Calculated properties

cubic KTaO3, +2.4% [001] uniaxial strain / r²SCAN / density 6.890 g/cm³ / mean distance to the nearest neighbour 2.164 Å / shortest distance from Ta to its first shell of neighbours 1.988 Å / longest distance from Ta to its first shell of neighbours 2.043 Å / mean transverse strain -0.350 %; vs experiment: unstrained KTaO3 (cubic perovskite, Pm-3m): density 7.012 g/cm³
K2NbSbO6 [Fm-3m] / r²SCAN / density 5.127 g/cm³ / mean distance to the nearest neighbour 2.154 Å / lattice constant a 7.957 Å / mean distance from the Sb site to its 6 nearest neighbours 1.990 Å
CdP4 [P21/c] / r²SCAN / density 3.793 g/cm³ / mean distance to the nearest neighbour 2.276 Å / lattice constant a 5.289 Å / lattice constant b 5.176 Å / lattice constant c 7.661 Å / β of the conventional cell 99.39 °; vs experiment: density 3.9 g/cm³ (monoclinic), a = 5.27, b = 5.19, c = 7.66 Å (X-ray diffraction, on the paper's own axes)
Zr2Sn [I4/mcm] / r²SCAN / density 7.276 g/cm³ / mean distance to the nearest neighbour 2.910 Å / lattice constant a 6.939 Å / lattice constant c 5.709 Å / mean distance from the Sn site to its 10 nearest neighbours 2.974 Å
Hf5W [P4/mmm] / r²SCAN / density 14.09 g/cm³ / mean distance to the nearest neighbour 2.983 Å / lattice constant a 3.310 Å / lattice constant c 11.58 Å / mean distance from the Hf site to its first shell of neighbours 3.163 Å
TaSTe [F-43m] / r²SCAN / density 7.612 g/cm³ / mean distance to the nearest neighbour 2.585 Å / lattice constant a 10.59 Å / mean distance from the Ta site to its 3 nearest neighbours 2.419 Å
Sr2MgGa7 [C222] / r²SCAN / density 5.337 g/cm³ / mean distance to the nearest neighbour 2.738 Å / lattice constant a 6.232 Å / lattice constant b 11.02 Å / lattice constant c 6.231 Å / mean distance from Ga to its 4 nearest neighbours 2.632 Å
Zr2SiAsTe2 [P-4m2] / r2SCAN+D3(BJ) / density 6.488 g/cm³ / mean distance to the nearest neighbour 2.797 Å / lattice constant a 3.727 Å / lattice constant c 9.960 Å / mean distance from the Si site to its 8 nearest neighbours 2.711 Å
MgGa2SeS2Te [P1] / r²SCAN / density 4.024 g/cm³ / mean distance to the nearest neighbour 2.384 Å / lattice constant a 5.672 Å / lattice constant b 5.919 Å / lattice constant c 6.596 Å / mean distance from Se to its 3 nearest neighbours 2.476 Å
L10 PdCu / r²SCAN / density 10.63 g/cm³ / mean distance to the nearest neighbour 2.584 Å / lattice constant a 2.983 Å / lattice constant c 2.985 Å / shortest distance from Pd to another atom 2.584 Å
MgZn2SbS4 [I-42m] / r²SCAN / density 3.639 g/cm³ / mean distance to the nearest neighbour 2.417 Å / lattice constant a 5.524 Å / lattice constant c 12.12 Å / mean distance from the Zn site to its 4 nearest neighbours 2.353 Å
ordered Mg0.4Cd0.4Hg0.2Se [Imm2] / r²SCAN / density 5.170 g/cm³ / mean distance to the nearest neighbour 2.600 Å / lattice constant a 4.308 Å / lattice constant b 21.49 Å / lattice constant c 6.029 Å / mean distance from the Se site to its 4 nearest neighbours 2.628 Å
V5Ge [Cmmm] / r²SCAN / density 6.801 g/cm³ / mean distance to the nearest neighbour 2.557 Å / lattice constant a 4.133 Å / lattice constant b 12.31 Å / lattice constant c 3.142 Å / mean distance from the Ge site to its 14 nearest neighbours 2.763 Å
SnGe2SSeTe [Cm] / GGA-PBEsol / density 5.769 g/cm³ / mean distance to the nearest neighbour 2.670 Å / lattice constant a 20.40 Å / lattice constant b 4.041 Å / lattice constant c 7.453 Å / β of the conventional cell 109.7 °
Cr3WSi8 [C222] / r²SCAN / density 6.472 g/cm³ / mean distance to the nearest neighbour 2.464 Å / lattice constant a 7.704 Å / lattice constant b 8.524 Å / lattice constant c 4.411 Å / mean distance from Cr to its 10 nearest neighbours 2.517 Å
W2TaB2 [P4/mbm] / r²SCAN / density 16.02 g/cm³ / mean distance to the nearest neighbour 2.226 Å / lattice constant a 6.097 Å / lattice constant c 3.180 Å / mean distance from the Ta site to its 4 nearest neighbours 2.457 Å